A (011) slab of ordered Ba0.5Ca0.5TiO3 [Amm2] was studied in DFT (r2SCAN), where its surface formation energy equals 1.13 J m-2.

In experiments on PdPS (Pbcn), the optical gap is 1.38 eV (single crystal, 298 K, optical transmission) and the band gap is 1.45 eV. PdPS [Pbcn] was studied in hybrid DFT (HSE06), where its calculated Eg^dir equals 1.97 eV and its calculated band gap with SOC equals 1.81 eV.

Measurements on Zr5Al3 (phase not stated) find a work function of 3 eV (1550 K, approximate). Within DFT (r2SCAN), a (111) slab of Zr5Al3 [I4/mcm] is found to have a WF of 3.86 eV.

An interstitial phosphorus atom in CdBe2Se3 [Fdd2] was studied in r2SCAN, against HSE06's band edges, where its donor level below the CBM equals 1.84 eV, its energy of the defect's acceptor level (E_VBM = 0) equals 1.50 eV and its depth ΔE of the deepest defect level from the closer of Ec and Ev equals 1.50 eV.

In experiments on MgO (Fm-3m), the density is 3.6 g/cm³ (periclase, 298 K) and the cohesive energy is 1000 kJ/mol. Within r2SCAN+rVV10, MgO [Fm-3m] is found to have a mass density of 3.65 g cm⁻³, an energy relative to the most stable decomposition products of -1591 meV atom⁻¹ and a cohesive energy Ec of 5.37 eV/atom.

Within HSE06+D3, ScW7S16 [P-6m2] is found to have a mass density of 7.42 g cm⁻³ and an energy relative to the most stable decomposition products of 141 meV atom⁻¹.

Within r2SCANh, Lu15GaO16Se8 [Cm] is found to have a calculated VBM–CBM gap of 2.54 eV.

Within DFT (r2SCAN), the (121) surface of Na3W2N5 [I41] (remark: may be polar) is found to have a surface formation energy of 1.10 J m-2.

Ag2MgSnS4 [I-42m] was studied in hybrid DFT (HSE06), where its calculated Eg^dir equals 1.65 eV and its calculated band gap with SOC equals 1.63 eV.

ordered AgIn0.125Al0.875Te2 [I-4] was studied in HSEsol, where its calculated VBM–CBM gap equals 1.90 eV.

Gd6Zn23 [Fm-3m] was studied in DFT (PBEsol), where its shear elastic modulus equals 45 GPa and its Young's modulus equals 115 GPa.

Within r2SCAN+rVV10, a neutral tellurium vacancy in Cs2Ag2ZrTe4 [C222] (Te-rich) is found to have a formation enthalpy of 3.25 eV.

ordered Ba0.2Sr0.8O [C2/m] was studied in DFT (r2SCAN), where its shear elastic modulus equals 53 GPa and its Young's modulus equals 133 GPa.

Within r2SCAN+rVV10, Cs2Na2As [R-3m] is found to have an E_f of -0.37 eV/atom.

ordered SrSe0.25S0.75 [C2/m] was studied in the study of doping limits (r2SCAN+rVV10, against HSE06's band edges), where its n-type doping limit below the CBM equals -1.46 eV and its p-type pinning energy relative to the VBM equals -0.39 eV.

YRhO3 [Pnma] was studied in hybrid DFT (HSE06), where its E_f equals -2.37 eV/atom.

Ag(C4H6N2S)(NO3) [P21] was studied in r2SCAN+rVV10, where its E_f equals -0.18 eV/atom.

In the lab, ReAl6 (Cmcm) shows a density of 5.1 g/cm³ (X-ray). Within DFT (r2SCAN), ReAl6 [Cmcm] is found to have a mass density of 5.17 g cm⁻³, an energy relative to the most stable decomposition products of 16 meV atom⁻¹, a cohesive energy Ec of 4.35 eV/atom and a DOS at the Fermi level of 0.20 per eV per atom.

A (011) slab of Ba2MgAl7 [C222] was studied in r2SCAN+rVV10, where its WF equals 3.52 eV.

CaSb4O8 [P-1] was studied in DFT (r2SCAN), where its V/N equals 15.6 Å³ per atom.

Within hybrid DFT (HSE06), Bi7O6F9 [Aem2] is found to have a calculated Eg^dir of 4.36 eV.

As measured, TiO2 (Pbca) has a band gap of 3.12 eV (brookite). brookite TiO2 was studied in hybrid DFT (HSE06), where its calculated VBM–CBM gap equals 3.91 eV.

LiGdO2 [Pnma] was studied in an estimate of Ce³⁺'s light (r2SCAN+U ΔSCF and a learned potential's force constants), where its estimated Stokes shift of the Ce³⁺ emission equals 0.34 eV and its estimated spectral width of each of the two luminescence bands of trivalent cerium at 300 K equals 252 meV.

A (010) slab of Zr5B6 [Cmmm] was studied in the study of adsorption in BEEF-vdW (on RPBE's structures), where its BEEF-vdW ensemble uncertainty in the H adsorption energy equals 0.10 eV, its σ(E_ads) of OH from the BEEF-vdW ensemble equals 0.23 eV and its BEEF-vdW ensemble uncertainty in the adsorption energy difference between H and OH equals 0.15 eV.